First-principles data

Co1 Ga1 Ir1 Sc1 [F4̄3m] was studied in GGA-PBEsol (remark: without LO-TO splitting), where its top optical phonon equals 288 cm-1.
Within r²SCAN, CsAgAu2Se2 [C2/m] (remark: without LO-TO splitting) is found to have a top optical phonon of 247 cm-1.
Within r²SCAN+D3(BJ), MoSTe [Cm] (remark: without LO-TO splitting) is found to have a top optical phonon of 413 cm-1.
Si (silicon) [Ia3̄] (-1% biaxial strain parallel to (001)) was studied in r²SCAN (remark: without LO-TO splitting), where its top optical phonon equals 475 cm-1. Experimentally, unstrained Si (Fd-3m) has a highest zone-centre phonon of 520 cm⁻¹ (Raman scattering).
Within HSE06, Ni1 Si1 Ta1 [F4̄3m] (at 20 gigapascals) (remark: without LO-TO splitting) is found to have a top optical phonon of 362 cm-1.
wolframite indium tantalate [P2/c] (+1% biaxial strain parallel to (001)) was studied in GGA-PBEsol (remark: without LO-TO splitting), where its top optical phonon equals 789 cm-1. Measurements on unstrained InTaO4 (P2/c) find a highest zone-centre phonon of 829 cm⁻¹ (powder, Raman scattering).
Within EAM (force field), WPd2 [Immm] (+1% biaxial strain in the (001) plane) (remark: without LO-TO splitting) is found to have a top optical phonon of 170 cm-1.
Within PET-OMAD-S (machine-learned potential), Ag1 Ga1 Y1 [P6₃/mmc] (remark: without LO-TO splitting) is found to have a top optical phonon of 196 cm-1.
Within GGA-PBEsol, CuAu-I GaAlAs₂ (-2.25% biaxial strain parallel to (100)) (remark: without LO-TO splitting) is found to have a top optical phonon of 377 cm-1.
At4 Ba4 Cl3 F1 [I4̄2m] was studied in HSE06+D3 (remark: without LO-TO splitting), where its top optical phonon equals 202 cm-1.
GeS₂ (germanium disulfide) [I4̄2d] (uniaxial strain ε = -2.4% along [110]) was studied in r²SCAN (remark: without LO-TO splitting), where its top optical phonon equals 404 cm-1.
Within HSE06, Li₂SnO₃ (lithium stannate) [Cmmm] (uniaxial strain ε = -1.2% along [100]) (remark: without LO-TO splitting) is found to have a top optical phonon of 675 cm-1.
Cd3In2GaP3Se3 [Cm] (+1.6% biaxial strain in the (010) plane, other dimensions held) was studied in HSE06 (remark: without LO-TO splitting), where its top optical phonon equals 334 cm-1.
Ga1 N1 Zr2 [P6₃/mmc] was studied in GGA-PBEsol (remark: without LO-TO splitting), where its top optical phonon equals 531 cm-1.
Au1 Mo1 Zr2 [Fm3̄m] (fixed Ti₂MoAu cell) was studied in MACE-MPA-0 (machine-learned potential) (remark: without LO-TO splitting), where its top optical phonon equals 251 cm-1.
Within SevenNet-l3i5 (machine-learned potential), Ca1 Pd7 [Fm3̄m] (remark: without LO-TO splitting) is found to have a top optical phonon of 240 cm-1.
Within r²SCAN, Na2ThSb2 [P-3m1] (remark: without LO-TO splitting) is found to have a top optical phonon of 177 cm-1.
Hg5 Mg2 S7 [R3m] ([0001]–[11̄00] shear strain: +1.5%) was studied in HSE06 (remark: without LO-TO splitting), where its top optical phonon equals 381 cm-1.
Within WC, Au1 K1 Na2 O2 [Pnnm] (remark: without LO-TO splitting) is found to have a top optical phonon of 597 cm-1.
Within rev-vdW-DF2, SiC (silicon carbide) [Cmmm] (-0.8% biaxial strain parallel to (001)) (remark: without LO-TO splitting) is found to have a top optical phonon of 1424 cm-1. In the lab, unstrained SiC (3C (zinc blende), F-43m) shows a highest zone-centre phonon of 797.5 cm⁻¹ (292 K, FTIR reflectance).
Within PET-OMAD-S (machine-learned potential), C2 Hf1 Si1 [Pmn2₁] (remark: without LO-TO splitting) is found to have a top optical phonon of 857 cm-1.
Al1 Ga1 Sr1 Te4 [P4/nbm] was studied in Hartree-Fock (remark: without LO-TO splitting), where its top optical phonon equals 365 cm-1.
Within GGA-PBEsol, Zr5Ir [Cmmm] (remark: without LO-TO splitting) is found to have a top optical phonon of 195 cm-1.
Within r²SCAN, CoCN₂ (cobalt carbodiimide) [P6₃/mmc] (-2% biaxial strain parallel to (0001)) (remark: without LO-TO splitting) is found to have a top optical phonon of 1991 cm-1.
Mg1 Pt4 Y1 [F4̄3m] was studied in HSEsol (remark: without LO-TO splitting), where its top optical phonon equals 260 cm-1.
Ag1 Pd1 Pt1 Sb1 [F4̄3m] was studied in r²SCAN (remark: without LO-TO splitting), where its top optical phonon equals 146 cm-1.
Se1 Ta2 [P4/nmm] (uniaxial ε_[110] = -2.4%, ε⊥ = 0) was studied in r²SCAN+D3(BJ) (remark: without LO-TO splitting), where its top optical phonon equals 220 cm-1.
MoCo [P4/mmm] (+2% biaxial strain in the (001) plane, other dimensions held) was studied in PET-OMat-S (machine-learned potential) (remark: without LO-TO splitting), where its top optical phonon equals 202 cm-1.
In4 Lu1 Sc3 [I4/mmm] was studied in HSE06 (remark: without LO-TO splitting), where its top optical phonon equals 237 cm-1.
stannite-type copper zinc germanium selenide (uniaxial strain ε = -2.4% along [100]) was studied in LDA (remark: without LO-TO splitting), where its top optical phonon equals 268 cm-1.
Within r²SCAN, InN (indium nitride) [F4̄3m] (+2.4% biaxial strain parallel to (001)) (remark: without LO-TO splitting) is found to have a top optical phonon of 454 cm-1. In the lab, InN (F-43m) shows a highest zone-centre phonon of 457 cm⁻¹ (film, Raman scattering).
Mo2 V1 W3 [P4/mmm] (fixed VNb₂W₃ cell) was studied in GGA-PBEsol (remark: without LO-TO splitting), where its top optical phonon equals 299 cm-1.